DFT results

[MACE-MPA-0 (machine-learned potential)] Co2VNbTi8 in I4/mmm, +1% biaxial strain in the (001) plane: average volume per atom = 15.5 A^3/atom
[SCAN+rVV10] TeBr3 in Cm, at 2 GPa: average volume per atom = 30.3 A^3/atom
[AM05] NiSrH6 in R-3m: average volume per atom = 9.1 A^3/atom
[r²SCAN] ZrAl2O5 in Cmcm: average volume per atom = 11.1 A^3/atom
[r²SCAN] CdCa2O3 in Immm: average volume per atom = 14.3 A^3/atom
[optB88-vdW] Zn2GeSiAs4 in I-4: average volume per atom = 23.2 A^3/atom
[PET-MAD-S 1.6 (machine-learned potential)] SrBrI in P4/nmm: average volume per atom = 34.8 A^3/atom
[r²SCAN] ordered SrMg0.5Zn0.5 in P4mm: average volume per atom = 33.8 A^3/atom
[PBEsol] SnPd2Li in Fm-3m: average volume per atom = 15.3 A^3/atom [expt.: volume 15.36 Å³/atom (diffraction)]
[r²SCAN+rVV10] ordered Cd0.2Zn0.8S0.4Te0.6 in Cm: average volume per atom = 25.4 A^3/atom
[HSE12s] Sn2MgFe3 in P6/mmm (remark: doubtful): average volume per atom = 20.6 A^3/atom
[PET-OMAD-S (machine-learned potential)] ordered Cs0.5Rb0.5VN2 in F-43m, +1% uniaxial strain along [110]: average volume per atom = 17.6 A^3/atom
[PBEsol] Pb2SnSe3 in Immm: average volume per atom = 27.7 A^3/atom
[PBEsol] Zr2N in Pnnm: average volume per atom = 15.7 A^3/atom
[r²SCAN+SOC] GaZrSc2C in P4/mmm: average volume per atom = 17.8 A^3/atom
[PBEsol] MnS2 in Pa-3: average volume per atom = 13.4 A^3/atom
[HSE06] ordered CoNiAs0.25P0.75 in I4mm, at 2.5 GPa: average volume per atom = 11.0 A^3/atom
[HSE06] Al2RhRu3Ti2 in P4/mmm: average volume per atom = 13.7 A^3/atom
[r²SCAN] PdSe2F in C2221: average volume per atom = 19.1 A^3/atom
[r²SCAN] ZnAgY in P-6m2: average volume per atom = 21.1 A^3/atom
[r²SCAN] ordered Ta2.5Nb0.5C2 in P4/m, at 1.5 GPa: average volume per atom = 12.0 A^3/atom
[HSE06] CsGeTeS2 in P1: average volume per atom = 37.1 A^3/atom
[r²SCAN] Mo2CaO5 in P21/m: average volume per atom = 12.9 A^3/atom
[MACE-MPA-0+D3(BJ) (machine-learned potential)] AgNCO in Cmcm, +1.6% biaxial strain in the (010) plane: average volume per atom = 15.8 A^3/atom
[r²SCAN-L] TiP in R3m: average volume per atom = 15.6 A^3/atom
[PBEsol] AgRbH2Br4 in I222: average volume per atom = 27.1 A^3/atom
[PET-MAD-S 1.6 (machine-learned potential)] Al6GaN3As4 in R3m: average volume per atom = 17.2 A^3/atom
[HSE06+D3(BJ)] NbS2IBr in P-1: average volume per atom = 24.9 A^3/atom
[SevenNet-l3i5 (machine-learned potential)] ordered Ba2.5Ca0.5GaO in I4/mmm: average volume per atom = 31.6 A^3/atom
[PBEsol] Au2CuLa4Ge in Pmm2: average volume per atom = 25.9 A^3/atom
[PBEsol] HgCuAs in P63mc: average volume per atom = 21.1 A^3/atom
[optB88-vdW] ordered In0.5Ga0.25Al0.25P in P3m1, at 4 GPa: average volume per atom = 22.5 A^3/atom